At the SevenNet-l3i5 (machine-learned potential) level, orthorhombic sodium tellurate(VI) (Fddd, No. 70) (remark: without LO-TO splitting) shows an ω$_{max}$(Γ) of 769 cm⁻¹.
At the EAM (force field) level, Co3PdPt2 (P3m1) (remark: without LO-TO splitting) shows an ω$_{max}$(Γ) of 279 cm⁻¹.
According to DFT (LDA), CuBiPI (R3m) (remark: without LO-TO splitting) has an ω$_{max}$(Γ) of 290 cm⁻¹.
At the Stillinger-Weber (force field) level, rhombohedral ZnHgSeTe (R3m, No. 160) (remark: without LO-TO splitting) shows an ω$_{max}$(Γ) of 291 cm⁻¹.
At the DFT-PBE level, HfWN2 (P-6m2) (remark: without LO-TO splitting) shows an ω$_{max}$(Γ) of 574 cm⁻¹.
According to PET-OMat-S (machine-learned potential), cubic MoHfSi (F-43m, No. 216) (remark: without LO-TO splitting) has an ω$_{max}$(Γ) of 213 cm⁻¹.
According to MACE-MPA-0 (machine-learned potential), monoclinic Zn$_{5}$Mg$_{3}$Te$_{8}$ (Pm, No. 6) (remark: without LO-TO splitting) has an ω$_{max}$(Γ) of 257 cm⁻¹.
At the MACE-MPA-0 (machine-learned potential) level, Ga2AlInO6 (R3) (remark: without LO-TO splitting) shows an ω$_{max}$(Γ) of 647 cm⁻¹.
At the SevenNet-0 (machine-learned potential) level, rhombohedral AuK$_{5}$CO (R3m, No. 160) (remark: without LO-TO splitting) shows an ω$_{max}$(Γ) of 507 cm⁻¹.
At the DFT (LDA) level, TiSiC2 (P63mc) (remark: without LO-TO splitting) shows an ω$_{max}$(Γ) of 812 cm⁻¹.
According to PET-MAD-S 1.6 (machine-learned potential), Cs2TiWI6 (P-3m1) (remark: without LO-TO splitting) has an ω$_{max}$(Γ) of 188 cm⁻¹.
According to DFT-r2SCAN, Zr2AsN2 (I4/mmm) (at 2 GPa) (remark: without LO-TO splitting) has an ω$_{max}$(Γ) of 727 cm⁻¹.
At the DFT-PBE level, Na3As-type trisodium antimonide ((0001) plane strained biaxially by +1.6%, remaining dimensions unchanged) (remark: without LO-TO splitting) shows an ω$_{max}$(Γ) of 198 cm⁻¹.
According to DFT-PBE, WC-type MoN (P-6m2) (remark: without LO-TO splitting) has an ω$_{max}$(Γ) of 481 cm⁻¹.
According to DFT-PBE, trigonal LuYO$_{3}$ (P3m1, No. 156) (-1.5% (0001) biaxial strain) (remark: without LO-TO splitting) has an ω$_{max}$(Γ) of 520 cm⁻¹.
At the DFT-r2SCAN level, HfTaN2 (P-6m2) (+1.5% uniaxial strain along [0001]) (remark: without LO-TO splitting) shows an ω$_{max}$(Γ) of 638 cm⁻¹.
When MgTiO3 (R-3) is measured, the highest zone-centre phonon is 714 cm⁻¹ (powder, 293 K, Raman spectroscopy). At the DFT-r2SCAN level, cubic perovskite magnesium titanium trioxide (remark: without LO-TO splitting) shows an ω$_{max}$(Γ) of 646 cm⁻¹.
According to DFT-r2SCAN, alpha-zirconium (P6$_{3}$/mmc, No. 194) (-3.6% (0001) biaxial strain) (remark: without LO-TO splitting) has an ω$_{max}$(Γ) of 162 cm⁻¹.
Experimentally, unstrained SiC (3C (zinc blende), F-43m) has a highest zone-centre phonon of 797.5 cm⁻¹ (292 K, FTIR reflectance). According to Tersoff (force field), zinc-blende carborundum (-0.5% (111) biaxial strain) (remark: without LO-TO splitting) has an ω$_{max}$(Γ) of 1004 cm⁻¹.
According to DFT (LDA), Sn2ZrSiGe4 (Pm) (remark: without LO-TO splitting) has an ω$_{max}$(Γ) of 345 cm⁻¹.
At the MACE-MPA-0 (machine-learned potential) level, monoclinic GeCTe$_{4}$ (Cc, No. 9) (remark: without LO-TO splitting) shows an ω$_{max}$(Γ) of 386 cm⁻¹.
At the DFT (LDA) level, rhombohedral Cs$_{2}$HF (R-3m, No. 166) (remark: doubtful; without LO-TO splitting) shows an ω$_{max}$(Γ) of 637 cm⁻¹.
At the DFT-PBE level, orthorhombic AlAg (Pmmn, No. 59) (-1.2% (010) biaxial strain) (remark: without LO-TO splitting) shows an ω$_{max}$(Γ) of 287 cm⁻¹.
At the DFT-PBEsol level, a sheet of CdI2 (+1% biaxial strain in its plane) (remark: without LO-TO splitting) shows an ω$_{max}$(Γ) of 144 cm⁻¹.
At the DFT-r2SCAN level, cubic SrBa$_{3}$Te$_{4}$ (Pm-3m, No. 221) (uniaxially strained by +2% along [110]) (remark: without LO-TO splitting) shows an ω$_{max}$(Γ) of 110 cm⁻¹.
At the PET-OMat-S (machine-learned potential) level, hexagonal VTaN$_{2}$ (P-6, No. 174) (remark: without LO-TO splitting) shows an ω$_{max}$(Γ) of 693 cm⁻¹.
According to DFT-PBE, FeB-type titanium monosilicide (Pnma, No. 62) (uniaxially strained by -1.5% along [010]) (remark: without LO-TO splitting) has an ω$_{max}$(Γ) of 458 cm⁻¹.
In the lab, ScN (Fm-3m) shows a highest zone-centre phonon of 340.7 cm⁻¹ (film, spectroscopic ellipsometry). According to DFT-PBE, rock-salt ScN (Fm-3m) (-1.5% biaxial strain in the (001) plane) (remark: without LO-TO splitting) has an ω$_{max}$(Γ) of 337 cm⁻¹.
At the DFT-PBE level, a sheet of HfSSe (+3.2% uniaxial strain along a shortest lattice vector, other dimensions held) (remark: without LO-TO splitting) shows an ω$_{max}$(Γ) of 296 cm⁻¹.
According to MACE-MPA-0 (machine-learned potential), trigonal Nb$_{4}$Zr$_{2}$C$_{3}$N$_{3}$ (P3m1, No. 156) (remark: without LO-TO splitting) has an ω$_{max}$(Γ) of 628 cm⁻¹.
At the DFT-PBEsol level, monoclinic scandium orthoniobate (P2$_{1}$, No. 4) (remark: without LO-TO splitting) shows an ω$_{max}$(Γ) of 785 cm⁻¹.
At the SevenNet-l3i5 (machine-learned potential) level, HfMo2N3 (P63/mmc) (remark: without LO-TO splitting) shows an ω$_{max}$(Γ) of 598 cm⁻¹.